DFT results

| compound | symmetry | case | experiment | method | remark | result |
|---|---|---|---|---|---|---|
| LiRuPdSb | P4/nmm | - | - | r2SCAN | - | E_form -0.43 eV atom⁻¹ |
| AlN | P6422 | - | AlN (F-43m): smallest direct gap = 5.93 eV (film, spectroscopic ellipsometry) | r2SCAN | - | theoretical min. direct gap 3.75 eV |
| Cu3Ti2Nb2O12 | Pn-3, no. 201 | - | - | r²SCAN+U | - | shear elastic modulus 113 GPa; Young's modulus of elasticity 292 GPa |
| Al6C5 | R-3c, no. 167 | (11-23) surface plane | - | r2SCAN | - | work function φ 3.83 eV |
| Li2LaScHg2Sb4 | P-3m1, no. 164 | temperature: 300, bands: hse06 | - | Boltzmann transport with scattering in proportion to the density of states (r²SCAN's bands fitted to HSE06's, with spin-orbit coupling) | - | thermoelectric power of the undoped compound at 300 K, with relaxation time inversely proportional to the density of states 86 μV K⁻¹ |
| Mg3Ta4ReAu4 | P4/mmm, no. 123 | spin-orbit: if heavy | - | the bands' velocities (r²SCAN, with PBEsol's spin-orbit correction) | - | plasma frequency ωp (r²SCAN, with any spin-orbit correction) 4.51 eV |
| YRhO3 | Pnma | - | - | Meep, on r²SCAN with the gap of HSE06 | - | wire-grid polarisation extinction ratio for 193 nm light 32.3 dB; transmission of the wire grid at 193 nm 28 % |
| La2ThGeNb2O12 | C2/c, no. 15 | - | - | r2SCAN | - | average volume per atom 13.6 A^3/atom |
| Sr4Dy4AgCu2AuTe6Se6 | Pm | - | - | r²SCAN+rVV10 | 4f moments left out | magnetization M 0.00 μ_B/atom |
| Ca2InTeO6 | P21/c | - | - | r2SCAN | with spin-orbit coupling | energy relative to competing phases 141 meV per atom |
| Cu6Ge2HI7 | P3m1, no. 156 | - | - | an independent-particle absorption spectrum (r²SCAN, shifted to HSE06's gap) | - | theoretical blueshift of the optical absorption onset from the electronic band gap 0.14 eV; birefringence at 589 nm 0.013; n at 589 nm 2.61 |
| La8BiP6S | Fm-3m, no. 225 | - | - | PBEsol | - | E_form -1.56 eV atom⁻¹ |
| BaTe3O8 | P42/m, no. 84 | gap: G0W0 | - | the Bethe-Salpeter equation (on r²SCAN's bands) | - | lowest singlet exciton binding energy from the Bethe–Salpeter equation 0.450 eV; first bright exciton energy above S1 206 meV; energy difference ΔE between the first non-dark singlet state and the lowest singlet state 206 meV; total oscillator strength of the lowest bright exciton 2.50 per nm³; first bright exciton's oscillator strength in its most strongly absorbed polarisation 7.5 per nm³; exciton singlet–triplet splitting 164.3 meV |
| Li3Ag5Si4P8 | I-4c2, no. 120 | - | - | r2SCAN | - | magnetization M 0.00 μ_B/atom |
| InSnBi | P63/mmc, no. 194 | (11-24) surface plane | - | r²SCAN+rVV10 | - | surface energy per unit area 0.51 J m⁻² |
| FeAu4Al3O8 | R-3m, no. 166 | temperature: 300 | - | Boltzmann equation in PET-OMat, on a structure that the potential relaxed and DFT didn't | - | τ_4ph⁻¹/τ_tot⁻¹ for heat-carrying phonons at T = 300 K (machine-learned potential, Boltzmann equation) 9.1 %; cutoff MFP giving half of the total lattice thermal conductivity at 300 K by the BTE with a machine-learned force field 51.8 nm; lattice contribution to the a-axis thermal conductivity at 300 K (MLFF + BTE) 17.21 W m⁻¹ K⁻¹; bb component of the lattice thermal conductivity tensor at 300 K (BTE with MLIP force constants) 17.21 W m⁻¹ K⁻¹; lattice thermal conductivity along [001] at 300 K obtained by solving the BTE with MLIP force constants 23.97 W m⁻¹ K⁻¹ |